[GGA-PBEsol] tetragonal WSi2, biaxially strained by -1.5% in the (100) plane, cell otherwise fixed (remark: without LO-TO splitting): highest phonon wavenumber at q = 0 (without LO–TO splitting) = 477 cm^-1 [observed: WSi2 (I4/mmm): highest zone-centre phonon = 450 cm⁻¹ (film, Raman scattering)]
[bond-order (force field)] trigonal Cd3SeTe2 (P3m1), under uniaxial strain of -2.4% in the [0001] direction (remark: without LO-TO splitting): highest phonon wavenumber at q = 0 (without LO–TO splitting) = 211 cm^-1
[EAM (force field)] orthorhombic WMo (Cmmm), under uniaxial strain of +1% in the [001] direction (remark: without LO-TO splitting): highest phonon wavenumber at q = 0 (without LO–TO splitting) = 261 cm^-1
[r²SCAN] t-ZrO2, external pressure of 1.5 GPa (remark: without LO-TO splitting): highest phonon wavenumber at q = 0 (without LO–TO splitting) = 655 cm^-1 [observed: ZrO2 (tetragonal, P42/nmc) at ambient pressure: highest zone-centre phonon = 648 cm⁻¹ (powder, Raman spectroscopy)]
[r²SCAN] ThBi2 (P4/nmm), at 1 GPa (remark: without LO-TO splitting): highest phonon wavenumber at q = 0 (without LO–TO splitting) = 114 cm^-1
[SevenNet-l3i5 (machine-learned potential)] Cd7S3Se2Te2 (Imm2) (remark: without LO-TO splitting): highest phonon wavenumber at q = 0 (without LO–TO splitting) = 262 cm^-1
[GFN1-xTB (tight binding)] trigonal SiGe (P3m1), external pressure of 4 GPa (remark: without LO-TO splitting): highest phonon wavenumber at q = 0 (without LO–TO splitting) = 469 cm^-1 [observed: Si0.5Ge0.5 (diamond-type random alloy, Fd-3m): highest zone-centre phonon = 490 cm⁻¹ (film, 300 K, Raman scattering)]
[GGA-PBEsol] BN, nanosheet, ε_biax = +0.75% in plane (remark: without LO-TO splitting): highest phonon wavenumber at q = 0 (without LO–TO splitting) = 1318 cm^-1
[PET-OMat-S (machine-learned potential)] tetragonal Hf2Cd (I4/mmm) (remark: without LO-TO splitting): highest phonon wavenumber at q = 0 (without LO–TO splitting) = 142 cm^-1
[GGA-PBEsol] BaAl2Te4 (I422) (remark: without LO-TO splitting): highest phonon wavenumber at q = 0 (without LO–TO splitting) = 344 cm^-1
[Stillinger-Weber (force field)] trigonal Cd2ZnSeTe2 (P3m1), -0.75% (0001) biaxial strain (remark: without LO-TO splitting): highest phonon wavenumber at q = 0 (without LO–TO splitting) = 270 cm^-1
[SevenNet-0 (machine-learned potential)] orthorhombic MoCoCu2 (Amm2) (remark: without LO-TO splitting): highest phonon wavenumber at q = 0 (without LO–TO splitting) = 285 cm^-1
[GGA-PBEsol] D019 Ti3Al (remark: without LO-TO splitting): highest phonon wavenumber at q = 0 (without LO–TO splitting) = 323 cm^-1
[MACE-MPA-0 (machine-learned potential)] cubic Ni4Ti3Al (Im-3m) (remark: without LO-TO splitting): highest phonon wavenumber at q = 0 (without LO–TO splitting) = 289 cm^-1
[MACE-MPA-0 (machine-learned potential)] triclinic SnSi3O8 (P1) (remark: without LO-TO splitting): highest phonon wavenumber at q = 0 (without LO–TO splitting) = 1112 cm^-1
[GGA-PBEsol] orthorhombic Ga2AlN3 (Immm), under uniaxial strain of -1% in the [100] direction (remark: without LO-TO splitting): highest phonon wavenumber at q = 0 (without LO–TO splitting) = 615 cm^-1
[rVV10] alpha-MoTe2, under uniaxial strain of +1.2% in the [1-100] direction (remark: without LO-TO splitting): highest phonon wavenumber at q = 0 (without LO–TO splitting) = 272 cm^-1 [observed: unstrained MoTe2 (P63/mmc): highest zone-centre phonon = 290 cm⁻¹ (micro-Raman)]
[SevenNet-l3i5 (machine-learned potential)] tetragonal BaPbNb2O6 (P4/mmm) (remark: without LO-TO splitting): highest phonon wavenumber at q = 0 (without LO–TO splitting) = 535 cm^-1
[r²SCAN] tetragonal BaIn2 (P4/nmm) (remark: without LO-TO splitting): highest phonon wavenumber at q = 0 (without LO–TO splitting) = 131 cm^-1
[GGA-PBE] Ruddlesden-Popper Sr2TiO4, +1% (110) biaxial strain (remark: without LO-TO splitting): highest phonon wavenumber at q = 0 (without LO–TO splitting) = 521 cm^-1 [observed: unstrained Sr2TiO4 (I4/mmm): highest zone-centre phonon = 578 cm⁻¹ (powder, Raman)]
[GGA-PBE] zinc-blende GaBi (F-43m), -1% biaxial strain in the (110) plane (remark: without LO-TO splitting): highest phonon wavenumber at q = 0 (without LO–TO splitting) = 174 cm^-1
[PET-OMat-S (machine-learned potential)] NiAs-type NiTe (P63/mmc), -3% uniaxial strain along [0001], other dimensions held (remark: without LO-TO splitting): highest phonon wavenumber at q = 0 (without LO–TO splitting) = 230 cm^-1
[GGA-PBEsol] RuB2 (Pmmn), +2% uniaxial strain along [001], other dimensions held (remark: without LO-TO splitting): highest phonon wavenumber at q = 0 (without LO–TO splitting) = 835 cm^-1
[MACE-MPA-0 (machine-learned potential)] cubic Pb2AlTaO6 (Fm-3m) (remark: without LO-TO splitting): highest phonon wavenumber at q = 0 (without LO–TO splitting) = 766 cm^-1
[r²SCAN] cubic TiGeO4 (F-43m), external pressure of 3 GPa (remark: without LO-TO splitting): highest phonon wavenumber at q = 0 (without LO–TO splitting) = 1084 cm^-1
[GGA-PBEsol] cubic CdSe (F-43m) (remark: without LO-TO splitting): highest phonon wavenumber at q = 0 (without LO–TO splitting) = 167 cm^-1 [observed: zone-centre TO phonon = 169 cm⁻¹ (zincblende, 300 K)]
[GGA-PBEsol] CaIn2P2 (P63/mmc), on the lattice of SrIn2P2 (remark: without LO-TO splitting): highest phonon wavenumber at q = 0 (without LO–TO splitting) = 273 cm^-1
[GFN1-xTB (tight binding)] AuCu5Br6 (P3m1) (remark: without LO-TO splitting): highest phonon wavenumber at q = 0 (without LO–TO splitting) = 194 cm^-1
[GGA-PBEsol] SnSiO4 (I-4) (remark: without LO-TO splitting): highest phonon wavenumber at q = 0 (without LO–TO splitting) = 938 cm^-1
[GFN1-xTB (tight binding)] zinc-blende GaAs (F-43m) (remark: without LO-TO splitting): highest phonon wavenumber at q = 0 (without LO–TO splitting) = 212 cm^-1 [observed: highest zone-centre phonon = 268.2 cm⁻¹ (far-infrared ellipsometry)]
[GGA-PBE] rock-salt HfC (Fm-3m) (remark: without LO-TO splitting): highest phonon wavenumber at q = 0 (without LO–TO splitting) = 429 cm^-1
[PET-OMat-S (machine-learned potential)] Hf2N2S (P63/mmc), -1.5% biaxial strain in the (0001) plane (remark: without LO-TO splitting): highest phonon wavenumber at q = 0 (without LO–TO splitting) = 639 cm^-1